Calculated properties

Within HSE06+BSE, trigonal Bi₂UO₆ (P3̄m1) (biaxially strained by +1% in the (0001) plane) (remark: doubtful) is found to have a binding energy of the lowest direct exciton of 0.322 eV and a refractive index at 589 nm with excitons of 2.763.
tetragonal AlIn₂Sb₃ (I4/mmm) was studied in OFR2, where its theoretical band gap equals 0.00 eV.
orthorhombic C₅H₆IN₃O₂ (P2₁2₁2₁) (at 0.5 GPa) was studied in DFT (LDA), where its theoretical band gap equals 1.29 eV. Experiment gives C5H6IN3O2 (P212121) at ambient pressure an optical gap of 2.53 eV (UV-Vis transmission cutoff).
Within DFT-PBEsol, monoclinic InRuO₄ (P2₁/c) (biaxially strained by -1.5% in the (001) plane) (remark: doubtful) is found to have a volume of 11.4 Å³ per atom.
orthorhombic Al₅Ir₃Co₃Ge (Cmm2) was studied in DFT-PBEsol, where its volume equals 12.5 Å³ per atom.
cubic InFeRuNb (F4̄3m) (biaxially strained by +3% in the (001) plane) was studied in LAK, where its volume equals 16.4 Å³ per atom.
hexagonal IrGa₆TeSe (P6̄) was studied in DFT (r2SCAN), where its volume equals 20.2 Å³ per atom.
Within hybrid DFT (HSE06), Sr2SnO4 (P21/c) (-0.8% uniaxial strain along [010]) is found to have a theoretical smallest direct gap of 4.110 eV. When unstrained Sr2SnO4 (Cmce) is measured, the optical gap is 4.6 eV (roughly, at an unstated temperature, by optical absorption).
Mg6SnSiNF (F-43m) (-1.6% uniaxial strain along [111]) was studied in DFT-PBEsol, where its volume equals 16.3 Å³ per atom.
tetragonal calcium titanate perovskite (-2.25% [001] uniaxial strain, lateral dimensions fixed) was studied in mTASK, where its theoretical smallest direct gap equals 3.414 eV. When unstrained CaTiO3 (orthorhombic perovskite, Pnma) is measured, the smallest direct gap is 3.5 eV (Gamma-Gamma, approximate).
rhombohedral KHI₂ (R3̄m) was studied in HISS, where its electron effective mass equals 0.41 electron masses.
Within DFT (r2SCAN), rhombohedral Sn₃MgC₄N₈ (R3̄m) is found to have a density of 3.814 g/cm³, a mean distance to the nearest neighbour of 1.529 Å, a lattice constant a of 7.439 Å, a lattice constant c of 14.73 Å and a mean distance from the Sn site to its 6 nearest neighbours of 2.560 Å.
Within G0W0+BSE, cubic magnesium oxide (Fm3̄m) is found to have a refractive index at 589 nm with excitons of 1.749. Measurements on MgO (Fm-3m) find a refractive index of 1.73 (at 589 nm).
Within DFT-PBEsol, monoclinic K₃BP₂ (C2/c) is found to have a bulk modulus of 20 GPa.
Within HSE06+BSE, 9R perovskite barium metasilicate is found to have a refractive index at 589 nm with excitons of 1.974. Experimentally, BaSiO3 (P212121) has a refractive index of 1.67.
Within PET-MAD-S 1.6 (machine-learned potential), MgZn4S3Se2 (I-4m2) is found to have a volume of 21.4 Å³ per atom.
MgHgTe2 (Fdd2) was studied in MS2, where its volume equals 34.0 Å³ per atom.
Within rev-vdW-DF2, trigonal W₂SnO₈ (P3̄m1) (remark: doubtful) is found to have a hole mass (harmonic mean over directions) of 3.163 m_e.
Within DFT (r2SCAN), LaCoGe3 (I4mm) (-2% biaxial strain in the (001) plane) is found to have a lattice constant a of 4.252 Å, a lattice constant c of 9.980 Å, a density of 7.653 g/cm³, a mean distance to the nearest neighbour of 2.465 Å, a shortest distance from Co to its first shell of neighbours of 2.295 Å and a longest distance from Co to its first shell of neighbours of 2.329 Å. In the lab, unstrained LaCoGe3 (I4mm) shows a = 4.35, c = 9.868 Å (diffraction).
cubic plutonium monosulfide (Pm3̄m) was studied in SevenNet-l3i5 (machine-learned potential), where its shear modulus (Hill average) equals 24.90 GPa, its Young's modulus (Hill average) equals 63.36 GPa, its elastic constant C11 equals 125.9 GPa, its elastic constant C12 equals 6.65 GPa, its elastic constant C44 equals 12.58 GPa and its Poisson's ratio (Hill average) equals 0.273.
Within DFT-PBEsol, rhombohedral Al₃In₄P₃As₄ (R3m) (at 4.5 GPa) is found to have a theoretical smallest direct gap of 0.981 eV.
YPdGeSi (Cmcm) (+1.5% biaxial strain in the (010) plane) was studied in DFT (r2SCAN), where its theoretical band gap equals 0.00 eV.
Within MACE-MPA-0 (machine-learned potential), Ru8Ga (I4/mmm) is found to have a shear modulus (Hill average) of 136.8 GPa, a Young's modulus (Hill average) of 346.6 GPa, an elastic constant C11 of 400.6 GPa, an elastic constant C12 of 153.9 GPa, an elastic constant C13 of 174.0 GPa and an elastic constant C33 of 420.6 GPa.
Within PET-MAD-S 1.6 (machine-learned potential), In4Al3Sb2As5 (R3m) (remark: without LO-TO splitting) is found to have a highest zone-center phonon of 369 cm⁻¹.
Ti3Co2Si3 (Cmcm) (+2.4% uniaxial strain along [010], other dimensions held) was studied in DFT (r2SCAN), where its theoretical band gap equals 0.00 eV.
Al4SiC4 (P63mc) (at 1.5 GPa) was studied in r2SCAN-L, where its hole mass (harmonic mean over directions) equals 1.109 m_e.
orthorhombic Ti₆Co₅ (Immm) was studied in r2SCAN+rVV10, where its density of states within about 0.4 eV of the Fermi level equals 1.123 states/eV per atom.
rhombohedral InSmTeSe (R3m) was studied in hybrid DFT (HSE06), where its theoretical band gap equals 0.00 eV.
rhombohedral Pd₆Se (R3̄m) was studied in DFT (r2SCAN), where its formation energy equals -0.03 eV per atom.
hexagonal SrBaO₂ (P6̄m2) (+2% [112̄0] uniaxial strain, lateral dimensions fixed) was studied in AM05, where its energy relative to the unstrained cell equals 2.933 meV/atom and its uniaxial stress, positive in tension equals 2.470 GPa.
Within hybrid DFT (HSE06), rhombohedral MoCs₃O₃Cl₃ (R3) is found to have a volume of 28.9 Å³ per atom.
C10H8I2N2Pt (C2/c) (at 0.5 GPa) was studied in PET-OMat-S+D3(BJ) (machine-learned potential) (remark: doubtful: it relaxed to a cell whose proportions differ from the given one's by over 8%), where its volume equals 12.0 Å³ per atom. Experiment gives C10H8I2N2Pt (C2/c) at ambient pressure a volume of 13.24 Å³/atom (295 K, diffraction).